As measured, AlP (zincblende, F-43m) at ambient pressure has a zone-centre TO phonon of 54.62 meV (300 K). zinc-blende aluminum monophosphide (P = 3 GPa) was studied in GGA-PBEsol (remark: without LO-TO splitting), where its highest Γ-point phonon frequency equals 452 1/cm.
Sr2NbPbO6 (space group P4/mmm, tetragonal) was studied in MACE-MPA-0 (machine-learned potential) (remark: without LO-TO splitting), where its highest Γ-point phonon frequency equals 620 1/cm.
Within GGA-PBEsol, HfTiSO (space group P3m1) (on the lattice of HfZrSO) (remark: without LO-TO splitting) is found to have a highest Γ-point phonon frequency of 326 1/cm.
Within SevenNet-l3i5+D3(BJ) (machine-learned potential), ordered Mg0.5Zn0.5Se (space group P3m1, trigonal) (remark: without LO-TO splitting) is found to have a highest Γ-point phonon frequency of 290 1/cm.
Within GGA-PBEsol, PbSnTi2O6 (space group P4/mmm, tetragonal) (remark: without LO-TO splitting) is found to have a highest Γ-point phonon frequency of 711 1/cm.
Within MACE-MPA-0 (machine-learned potential), BiScO3 (space group P4mm) (at 16 GPa) (remark: without LO-TO splitting) is found to have a highest Γ-point phonon frequency of 692 1/cm.
As measured, unstrained Si (Fd-3m) has a highest zone-centre phonon of 523 cm⁻¹ (298 K, Raman scattering). BC8 elemental silicon (biaxial ε_∥ = -2%, (001) plane) was studied in PET-OMAD-S (machine-learned potential) (remark: without LO-TO splitting), where its highest Γ-point phonon frequency equals 485 1/cm.
Within GGA-PBE, HfTiN2 (space group Pmmn) (remark: without LO-TO splitting) is found to have a highest Γ-point phonon frequency of 659 1/cm.
Within PET-MAD-S 1.6 (machine-learned potential), Mg5Se2Te3 (space group R3m) (remark: without LO-TO splitting) is found to have a highest Γ-point phonon frequency of 321 1/cm.
ordered Cd0.5Hg0.5S (space group P3m1, trigonal) (biaxial ε_∥ = -3.6%, (10-10) plane) was studied in GGA-PBE (remark: without LO-TO splitting), where its highest Γ-point phonon frequency equals 302 1/cm.
β-MoGe2 (space group I4/mmm) was studied in GGA-PBEsol (remark: without LO-TO splitting), where its highest Γ-point phonon frequency equals 268 1/cm.
Ti4CN3 (space group Pm-3m, cubic) (P = 2.5 GPa) was studied in GFN1-xTB (tight binding) (remark: without LO-TO splitting), where its highest Γ-point phonon frequency equals 543 1/cm.
Within GGA-PBEsol, Cd2SSe (space group P-4m2) (+1.5% biaxial strain in the (001) plane) (remark: without LO-TO splitting) is found to have a highest Γ-point phonon frequency of 250 1/cm.
Within GGA-PBEsol, Cu2InAlO4 (space group P-3m1) (+2% biaxial strain in the (10-10) plane, other dimensions held) (remark: without LO-TO splitting) is found to have a highest Γ-point phonon frequency of 691 1/cm.
A two-dimensional crystal of ordered SnS0.5Te0.5 (under an in-plane biaxial strain of +4%) was studied in PET-OMat-S (machine-learned potential) (remark: without LO-TO splitting), where its highest Γ-point phonon frequency equals 277 1/cm.
Experiment gives unstrained Sn (β-Sn, I41/amd) a highest zone-centre phonon of 132.5 cm⁻¹ (Γ5 mode, neutron scattering). Within GFN1-xTB (tight binding), β-elemental tin (-1.6% [110] uniaxial strain) (remark: without LO-TO splitting) is found to have a highest Γ-point phonon frequency of 212 1/cm.
Gd2SiMoO8 (space group I-4, tetragonal) was studied in CHGNet 0.3.0 (machine-learned potential) (remark: without LO-TO splitting), where its highest Γ-point phonon frequency equals 843 1/cm.
As measured, SrTiO3 (Pm-3m) has a highest zone-centre phonon of 546 cm⁻¹ (cubic perovskite, earlier experimental reports). Within DFT-LDA, cubic perovskite strontium titanium trioxide (remark: without LO-TO splitting) is found to have a highest Γ-point phonon frequency of 559 1/cm.
Within MACE-MPA-0 (machine-learned potential), NiAg (space group R-3m, rhombohedral) (remark: without LO-TO splitting) is found to have a highest Γ-point phonon frequency of 211 1/cm.
Within GGA-PBEsol, LiBiSe3 (space group R-3c, rhombohedral) (remark: without LO-TO splitting) is found to have a highest Γ-point phonon frequency of 392 1/cm.
Within SevenNet-l3i5 (machine-learned potential), TiNbGa2 (space group Pmmm) (-2.25% biaxial strain in the (001) plane) (remark: without LO-TO splitting) is found to have a highest Γ-point phonon frequency of 274 1/cm.
Within GGA-PBEsol, half-Heusler NbCoSb (space group F-43m) (+2.4% biaxial strain in the (001) plane, other dimensions held) (remark: without LO-TO splitting) is found to have a highest Γ-point phonon frequency of 211 1/cm.
Within GGA-PBEsol, InGaPSb (space group P3m1) (at 1.5 GPa) (remark: without LO-TO splitting) is found to have a highest Γ-point phonon frequency of 340 1/cm.
Within GGA-PBEsol, InAlO3 (space group P63/mmc) (at 4.5 GPa) (remark: without LO-TO splitting) is found to have a highest Γ-point phonon frequency of 786 1/cm.
Within GGA-PBEsol, KAg3Li4S4 (space group P-43m, cubic) (remark: without LO-TO splitting) is found to have a highest Γ-point phonon frequency of 378 1/cm.
As measured, unstrained AgCl (Fm-3m) has a highest zone-centre phonon of 105 cm⁻¹ (290 K, far-infrared reflection). Within GGA-PBE, B3 silver monochloride (+3% [110] uniaxial strain) (remark: without LO-TO splitting) is found to have a highest Γ-point phonon frequency of 127 1/cm.
B4P2AsSb (space group Pmm2) was studied in r²SCAN (remark: without LO-TO splitting), where its highest Γ-point phonon frequency equals 741 1/cm.
Ni4Ag5Sn3 (space group P3m1, trigonal) was studied in SevenNet-0 (machine-learned potential) (remark: without LO-TO splitting), where its highest Γ-point phonon frequency equals 186 1/cm.
half-Heusler MgCuBi was studied in GGA-PBE (remark: doubtful; without LO-TO splitting), where its highest Γ-point phonon frequency equals 201 1/cm.
Zr3Mo3Bi2 (space group R32, rhombohedral) was studied in PET-MAD-S 1.6 (machine-learned potential) (remark: without LO-TO splitting), where its highest Γ-point phonon frequency equals 212 1/cm.
BaBi2 (space group Cmcm, orthorhombic) was studied in BLYP (remark: without LO-TO splitting), where its highest Γ-point phonon frequency equals 95 1/cm.
CdHgSSe (space group P3m1, trigonal) (+1.6% [0001] uniaxial strain) was studied in Stillinger-Weber (force field) (remark: without LO-TO splitting), where its highest Γ-point phonon frequency equals 341 1/cm.